Simulation summary

Cu₃ScIn₂O₆ (P6₃/mcm) was studied in r2SCAN+U, where its rigidity modulus equals 39 GPa and its modulus of elasticity equals 108 GPa.

PdGa₂ (Fm3̄m) was studied in LDA, where its mean atomic volume equals 16.6 A^3/atom.

Within r2SCAN, MgAl₃ (P3m1) is found to have a total magnetic moment per atom of 0.00 μB per atom.

Within a learned potential, harmonic, on a structure that the potential relaxed and DFT didn't, nitryl fluoride (Cmcm) is found to have a minimum optical mode frequency at Γ from a machine-learning force field (MLFF, imaginary modes negative) of 4 cm⁻¹, a highest Γ-point phonon frequency without LO-TO splitting (machine-learning potential) of 1855 cm⁻¹, a lowest phonon frequency at cell-doubling wavevectors from a machine-learning potential (negative if imaginary) of 11 cm⁻¹, a wavenumber of the largest imaginary mode from a machine-learned force field (written as negative, 0 if absent) of 0 cm⁻¹, a highest phonon frequency from a machine-learned interatomic potential of 1938 cm⁻¹ and an average phonon frequency from a machine-learning interatomic potential of 522 cm⁻¹.

Within Meep, on r2SCAN with the gap of HSE06, Fe3ScO6 (Ia-3) (gap: HSE06, wavelength: 193, period: 100, width: 30, height: 150) is found to have a WGP extinction ratio at λ = 193 nm of 40.2 dB and a transmittance of the wire-grid polarizer at 193 nm of 28 %.

Within r2SCAN, Hf₂Ni(301) (I4/mcm) (no spin) is found to have a surface energy of 2.20 J m-2.

AlGe₂As (Pmm2) was studied in r2SCAN, where its mean atomic volume equals 22.9 A^3/atom.

Ni₃Ge(101̄0) (P6₃/mmc) (no spin) was studied in r2SCAN, where its WF equals 4.63 eV.

Within r2SCAN+U, CaFeSbO₅ (C2/c) (remark: without LO-TO splitting) is found to have a top zone-centre optical mode of 817 cm⁻¹.

Within r2SCAN, Li₃TaTe₄ (P4̄3m) is found to have a mean atomic volume of 36.6 A^3/atom.

Within r2SCAN+rVV10, CsNaSn₂Sb₂ (P3m1) is found to have a total magnetic moment per atom of 0.00 μB per atom.

Within r2SCAN, the (110) surface of Zr3W4N12 (P4/nbm) (remark: may be polar) is found to have a surface energy of 1.42 J m-2.

AuCu3-type YSn₃ was studied in r2SCAN, where its rigidity modulus equals 18 GPa and its modulus of elasticity equals 49 GPa.

Within HSE06, ScAlCO (R3̄m) is found to have a calculated min. direct gap of 2.44 eV, a mass density of 3.59 g/cm^3 and a formation energy with respect to competing phases of 12 meV atom⁻¹.

Within r2SCAN+U, LiFe2V3O8 (P4332) is found to have a site magnetic moment (max.) of 3.73 μ_B, a μ0M of 0.32 T and a min(E_non-FM) − EFM of -164 meV per magnetic atom.

Sc3ZnC (Pm-3m) was studied in r2SCAN, where its formation energy equals -0.52 eV/atom.

Within optB86b-vdW, BiRu₃IrTe₃Se₄ (R3) is found to have a formation energy of -0.29 eV/atom.

Within r2SCAN, the (01-12) surface of K4PtHf4O12 (P-3m1) is found to have a surface energy of 1.02 J m-2.

Within r2SCAN, CdMn₅Al₄As₄Se₆ (R3m) is found to have a mass density of 4.32 g/cm^3, a formation energy with respect to competing phases of 28 meV atom⁻¹ and a cohesive energy of the solid of 3.68 eV/atom.

PrFeO₄(010) (Cmc2₁) was studied in r2SCAN (remark: may be polar), where its surface energy equals 0.98 J m-2.

Within G0W0 from r2SCAN, Sc2NiIn (Fm-3m) (start: r²SCAN) is found to have an inelastic lifetime τ of 2 eV electrons in the G0W0 approximation of 4.5 fs, an inelastic mean free path of electrons at 2 eV from one-shot GW of 1.5 nm, a quasihole lifetime at 2 eV from one-shot GW of 2.9 fs, an inelastic scattering length of holes at 2 eV in the G0W0 approximation of 0.4 nm and an inelastic mean free path of electrons at 5 eV from one-shot GW of 0.5 nm.

Sb₂SiO₅ (C2/c) was studied in r2SCAN+rVV10, where its formation energy with respect to competing phases equals 27 meV atom⁻¹.

Within r2SCAN, the (10-14) surface of MgGa2As2 (R-3m) is found to have a surface energy of 0.51 J m-2.

InS (R-3m) was studied in HSE06, where its calculated min. direct gap equals 1.61 eV and its calculated band-gap energy (incl. SOC) equals 1.61 eV. In the lab, InS (orthorhombic, Pnnm) shows a smallest direct gap of 2.58 eV (single crystal, 10 K, optical absorption) and a band gap of 1.9 eV.